First-principles data

* CaRuCu$_{2}$ [R3m]: SOGGA volume 18.3 Å^3/atom
* RbCdYBr$_{6}$ [P312]: DFT-r2SCAN volume 38.1 Å^3/atom
* Cd$_{4}$Br$_{5}$Cl$_{3}$ [Pm]: r2SCAN+D3(BJ) volume 27.5 Å^3/atom
* Pt$_{3}$In$_{2}$Cu [P-3m1]: DFT-HSE06 volume 16.9 Å^3/atom
* V$_{3}$Cu [Cmmm], at 5 GPa: MS-B86bl volume 12.5 Å^3/atom
* AgCu$_{5}$ [P4/mmm], -0.75% uniaxial strain along [110]: WC volume 12.2 Å^3/atom
* Sr$_{2}$Y$_{2}$O$_{5}$ [C2/m]: MACE-MPA-0 (machine-learned potential) volume 16.5 Å^3/atom
* ZrZnGa$_{2}$ [P4/mmm], at 1.5 GPa: PET-MAD-S 1.6 (machine-learned potential) volume 16.4 Å^3/atom
* B3 MgTe: DFT-PBEsol volume 33.4 Å^3/atom [experiment: MgTe (P63mc): volume 32.42 Å³/atom (diffraction)]
* SrRhAl4Si2 [P4/mmm]: PET-OMAD-S (machine-learned potential) volume 18.1 Å^3/atom
* CuAlS2 [R-3m]: DFT-PBEsol volume 18.2 Å^3/atom [experiment: CuAlS2 (I-42d): volume 18.57 Å³/atom (diffraction)]
* Zr2Nb2CN [P3m1]: BEEF-vdW volume 15.3 Å^3/atom